| Formula | Space group | Case | Functional | Result | measured |
|---|---|---|---|---|---|
| NbCo2 | P6_422, No. 181 | at 4.5 GPa | DFT-PBE | density of states within about 0.2 eV of the Fermi level 1.219 states/eV per atom; spin polarisation near the Fermi level -34.27 %; largest spin moment on one atom 0.223 μB | - |
| ReSSe | R3m | on the lattice of WSSe | vdW-DF-cx | density of states within about 0.2 eV of the Fermi level 0.892 states/eV per atom; mean Fermi velocity 2.699 10⁵ m/s | - |
| Ag2CuSn | Pmm2, No. 25 | +3% biaxial strain in the (010) plane | DFT-PBE | density of states within about 0.2 eV of the Fermi level 0.296 states/eV per atom; mean in-plane stress, positive in tension 3.377 GPa | - |
| C15 CaPd2 | Fd-3m | at 6 GPa | DFT-r2SCAN | density of states within about 0.2 eV of the Fermi level 0.502 states/eV per atom | - |
| Pt2GeSi | Pmc2_1, No. 26 | +2.4% uniaxial strain along [001] | DFT-PBE | density of states within about 0.2 eV of the Fermi level 0.236 states/eV per atom | - |
| Pt2Pd2GeSi3 | Pm | +1% biaxial strain in the (001) plane, other dimensions held | vdW-DF | density of states within about 0.2 eV of the Fermi level 0.285 states/eV per atom | - |
| HfTiSi2 | P2_1/m, No. 11 | - | DFT (LDA) | density of states within about 0.2 eV of the Fermi level 0.269 states/eV per atom | - |
| Ni | - | +1.5% biaxial strain in the (001) plane, other dimensions held | DFT-PBEsol | density of states within about 0.2 eV of the Fermi level 1.761 states/eV per atom; mean Fermi velocity 2.749 10⁵ m/s; spin polarisation near the Fermi level -79.69 %; largest spin moment on one atom 0.722 μB | unstrained Ni (Fm-3m): ordered moment 0.62 μB (for Ni, neutron scattering) |
| C40 TaGe2 | - | - | RPBE | density of states within about 0.2 eV of the Fermi level 0.382 states/eV per atom | - |
| Co3PtNi3 | R3m, No. 160 | +2% uniaxial strain along [0001], other dimensions held | DFT-PBEsol | density of states within about 0.2 eV of the Fermi level 1.287 states/eV per atom; spin polarisation near the Fermi level -73.40 %; largest spin moment on one atom 1.714 μB; energy relative to the unstrained cell 5.461 meV/atom; uniaxial stress, positive in tension 7.803 GPa | - |
| Ni2SnSi | Pmm2, No. 25 | on the lattice of Ni2GeSi | PW91 | density of states within about 0.2 eV of the Fermi level 0.285 states/eV per atom; mean Fermi velocity 6.407 10⁵ m/s | - |
| YPb2Ge2 | P-3m1, No. 164 | - | revPBE | density of states within about 0.2 eV of the Fermi level 0.368 states/eV per atom | - |